Computed values

Calculations on GeSb2SeTe3 (space group R3m) with PET-MAD-S 1.6 (machine-learned potential) yield a cell volume per atom of 28.5 Å³ per atom.
Calculations on MoHfCN (space group No. 156) with DFT-PBE yield a cell volume per atom of 11.1 Å³ per atom.
With DFT (LDA), we obtain for Al3P2As (space group No. 44) (+1.6% (001) biaxial strain) a cell volume per atom of 21.2 Å³ per atom.
With PBE+D3(BJ), we obtain for stannite-type copper cadmium tin selenide a cell volume per atom of 24.6 Å³ per atom. In experiments on it, the volume is 24.26 Å³/atom (diffraction).